## Ag2PbSeTe2 (space group Cmc21)
DFT-PBEsol results
volume: 31.6 Å³/atom

## 2H-WS2 (space group P63/mmc)
GFN1-xTB (tight binding) results
remark: doubtful: it relaxed to a cell whose proportions differ from the given one's by over 8%
volume: 17.1 Å³/atom
experiment: volume 17.68 Å³/atom (diffraction)

## high-temperature tetragonal niobium oxyphosphate, +1.6% biaxial strain in the (100) plane
DFT-HSE06 results
volume: 12.6 Å³/atom
experiment: unstrained NbPO5 (P4/n): volume 11.97 Å³/atom (298 K, diffraction)

## LiSbSr (space group P4/nmm)
DFT-r2SCAN results
volume: 27.9 Å³/atom
experiment: LiSbSr (Pnma): volume 27.29 Å³/atom (diffraction)

## LaPtSn (space group P-6m2), -1.2% biaxial strain in the (11-20) plane
DFT-HSE06 results
volume: 24.6 Å³/atom
experiment: unstrained LaPtSn (Pnma): volume 23.63 Å³/atom (diffraction)

## Zn3SSe2 (space group P31m)
vdW-DF-cx results
volume: 22.2 Å³/atom

## ordered Sn0.8Ge0.2S (space group I4)
DFT-HSE06 results
volume: 24.2 Å³/atom

## ordered Sr0.25Ca0.75O (space group P-43m)
MACE-MPA-0 (machine-learned potential) results
volume: 19.5 Å³/atom

## CoHfInZn (space group Imm2)
DFT-HSE06 results
volume: 15.9 Å³/atom

## Ti5Ir4Al (space group P4/mmm)
r2SCAN+SOC results
volume: 15.1 Å³/atom

## Hg4SSeTe2 (space group I-42m)
Stillinger-Weber (force field) results
volume: 30.0 Å³/atom

## emplectite (BiCuS2)
PET-MAD-S 1.6 (machine-learned potential) results
volume: 22.1 Å³/atom
experiment: volume 21.85 Å³/atom (diffraction)